First-principles data

At the r2SCAN+U level, rhombohedral MgRh$_{2}$TiO$_{6}$ (space group R3) shows a lattice thermal conductivity along a at 300 K by the Boltzmann equation in r2SCAN+U of 16.99 W/(m K), a lattice thermal conductivity along b at 300 K by the Boltzmann equation in r2SCAN+U of 16.99 W/(m K), a lattice thermal conductivity along c at 300 K by the Boltzmann equation in r2SCAN+U of 20.64 W/(m K), a lattice thermal conductivity in its best direction at 300 K by the Boltzmann equation in r2SCAN+U of 20.64 W/(m K), a free path beyond which half of the heat is carried at 300 K by the Boltzmann equation in r2SCAN+U of 103.4 nm and a mean lattice thermal conductivity with one isotope of each element at 300 K by the Boltzmann equation in r2SCAN+U of 18.28 W/(m K).
According to r2SCAN meta-GGA, dolerophanite (Cu$_{2}$O(SO$_{4}$)) has a largest atomic moment of 0.65 μB, a magnetisation of 0.00 T and a lead of parallel spins over the best other order of -12 meV per magnetic atom. In experiments on it, the ordered moment is 0.86 μB (monoclinic dolerophanite, for Cu, 1.5 K, neutron powder diffraction). In experiments on CuS0.5O2.5 (alloy, C2/m), the saturation moment per atom is 0.0575 μB (along b, 1.5 K, neutron diffraction).
According to Boltzmann equation in PET-MAD, on a structure that the potential relaxed and DFT didn't, monoclinic ZrSnO$_{4}$ (space group P2/c) (temperature: 300, grain: 20) has a mean lattice thermal conductivity in grains of 20 nm at 300 K by the Boltzmann equation in a learned potential of 5.02 W/(m K).
According to r2SCAN meta-GGA, cubic In$_{4}$Ge$_{4}$O$_{13}$F (space group F-43m) has a formation energy of -1.76 eV/atom.
At the r2SCAN+rVV10 level, tetragonal K$_{3}$SrHf$_{2}$W$_{2}$O$_{12}$ (space group P-4m2) shows a formation energy of -2.94 eV/atom.
According to r2SCAN meta-GGA, rhombohedral Li$_{4}$MgGa$_{2}$ (space group R-3m) has a density of 2.66 g/cm³, a cohesive energy of 2.17 eV/atom and a states at Fermi level of 0.295 per eV per atom.
According to r2SCAN meta-GGA, hexagonal InGaO$_{3}$ has a formation energy of -1.97 eV/atom.
According to r2SCAN meta-GGA, Al5BO5 (space group P3) has a volume of 12.3 Å³/atom.